compound & space group & theory & bulk modulus B0 [GPa] & expt. \\
\hline
defect chalcopyrite CdGa2Se4 & I-4 & PBE+D3 & 37 & bulk modulus = 41.5 GPa (experimental value quoted from Grzechnik et al.) \\
ordered Sn0.5Ge0.5 & P6_3/mmc & WC & 56 & - \\
AlInGa2O6 & Cm & MACE-MPA-0 (machine-learned potential) & 98 & - \\
Fe1 La1 O2 S1 & P4/mmm & SevenNet-l3i5 (machine-learned potential) & 105 & - \\
CaF2-type CoSi2 & - & LDA & 202 & CoSi2 (Fm-3m): bulk modulus = 158 GPa (298 K, 660 Å film on Si(100), from fitted C11 and C12, Brillouin scattering) \\
AuCuIn2O4 & C2/m & MACE-MPA-0+D3(BJ) (machine-learned potential) & 108 & - \\
Hf1 Mg1 O7 Si2 & C2 & PBE & 141 & - \\
Ge1 Si11 & Cm & GFN1-xTB (tight binding) & 83 & - \\
Si2 Ti1 V1 & Cmmm & PET-MAD-S 1.6 (machine-learned potential) & 146 & - \\
Ti4MoCN4 & R3m & PET-OMat-S (machine-learned potential) & 273 & - \\
Sc3GaP4 & Cm & PET-MAD-S 1.6 (machine-learned potential) & 72 & - \\
MgZn2PAs & P3m1 & PET-MAD-S 1.6 (machine-learned potential) & 72 & - \\
Sn3Ge3As8 & R3 & PBE & 35 & - \\
Li1 P1 Se2 & Cc & PBE & 19 & - \\
Nb & - & revPBE & 163 & bulk modulus = 173.03 GPa (low-temperature limit) \\
Al1 Bi1 O6 Sc1 Y1 & R3 & PBE & 146 & - \\
ordered Sn0.5Ge0.5Bi2Se4 & C2/m & GFN1-xTB (tight binding) & 53 & - \\
SnSi5C3Ge3 & P3m1 & PET-MAD-S 1.6 (machine-learned potential) & 110 & - \\
Mg1 Ni4 Si1 & P-6m2 & SevenNet-l3i5 (machine-learned potential) & 175 & - \\
FeNi3Si4 & R3 & SevenNet-l3i5 (machine-learned potential) & 210 & - \\
Ga3 In2 Sb6 Ti1 & Pmm2 & PET-OMat-S (machine-learned potential) & 41 & - \\
As1 Ga1 & R-3m & PET-MAD-S 1.6 (machine-learned potential) & 62 & As1 Ga1 (cubic, F-43m): bulk modulus = 75 GPa \\
Sn4SSe2Te & C2/m & PET-OMAD-S (machine-learned potential) & 50 & - \\
Pb1 Si6 Sn1 & R3m & PBE & 65 & - \\